{"compound": "TaFeAs", "space_group": "Pnma", "method": "r2SCAN meta-GGA", "volume [Å³ per atom]": 13.9}
{"compound": "Fe10GaAl5", "space_group": "I422", "method": "r2SCAN meta-GGA", "volume [Å³ per atom]": 12.6}
{"compound": "calcium-ferrite-type CaGa2O4", "method": "r2SCAN meta-GGA", "volume [Å³ per atom]": 10.3, "measured": "CaGa2O4 (P21/c): volume 13.29 Å³/atom (diffraction)"}
{"compound": "MgSc2O4", "space_group": "Fd-3m", "method": "r2SCAN+rVV10", "volume [Å³ per atom]": 11.9}